Simulation summary

* monoclinic AsSeI (P2₁/c, monoclinic): OFR2 volume 30.2 Å³/atom; vs measured: volume 30.09 Å³/atom (diffraction)
* cubic LaIr₂ (Fd3̄m, cubic): PBEsol volume 18.6 Å³/atom; vs measured: volume 18.92 Å³/atom (diffraction)
* L12 YPd₃: HSEsol volume 16.6 Å³/atom; vs measured: volume 16.89 Å³/atom (diffraction)
* monoclinic Ba₂V₄Te₃O₁₈ (C2/c, monoclinic): r2SCAN+D4 volume 14.9 Å³/atom; vs measured: volume 15.09 Å³/atom (293 K, diffraction)